Computed values

PBEsol run on trigonal InGaNAs in P3m1, No. 156, neutral Cu_{i} center, 32-atom supercell, elemental reference states (remark: doubtful) finished: ΔEf = 1.09 eV
PW91 run on orthorhombic SnSiO4 (010) surface in Cmmm, No. 65, film thickness 6.4 Å (remark: doubtful: it includes the strain energy of another functional's geometry) finished: γ_surf = 0.91 J/m^2
PBE run on alpha-quartz germania (0001) surface, film thickness 7.7 Å finished: γ_surf = 0.82 J/m^2
LDA run on 1T-tin disulfide, 2D form, 1 monolayer finished: IP = 6.92 eV [measured: SnS2 (P-3m1): ionisation energy 6.44 eV (single crystal, 300 K, slight surface contamination, possible band bending, XPS)]
PBE+D3(BJ) run on Se in P3121 finished: cell volume per atom = 24.2 Å³ per atom [measured: volume 27.26 Å³/atom (diffraction)]
LDA run on cubic HgAg3 intermetallic in Pm-3m, No. 221, (111) slab, film thickness 7.1 Å finished: vacuum work function = 4.80 eV
PBE run on rhombohedral Al2O3 (aluminum oxide) in R-3, No. 148, Sn_{Al} center (site 1 of 3), 1/16 substitution finished: total spin magnetic moment of the cell = 0.926 μ_B, highest spin magnetic moment among all atomic sites = 0.310 μ_B
PBEsol run on CdMgS2 in P3m1, (11-20) surface, 8.2 Å film finished: calculated lowest direct bandgap = 2.494 eV
SevenNet-l3i5 (machine-learned potential) run on orthorhombic lithium tantalum niobium oxide Li2TaNbO6 in Amm2, No. 38, neutral V_{O} center (next to 1 Nb), 30-atom supercell, elemental reference states finished: ΔEf = 4.81 eV
PET-MAD-S 1.6 (machine-learned potential) run on tetragonal MoGeSi (100) surface in I4mm, No. 107, film thickness 4.9 Å finished: γ_surf = 2.29 J/m^2
PBEsol run on CuPt-ordered GaAlAs2 in R3m, (11-20) surface, 16.0 Å film finished: electron affinity (EA) = 4.29 eV
EAM (force field) run on CoNi4Al5 in P4/m, (110) surface, 4.6 Å film finished: γ_surf = 2.53 J/m^2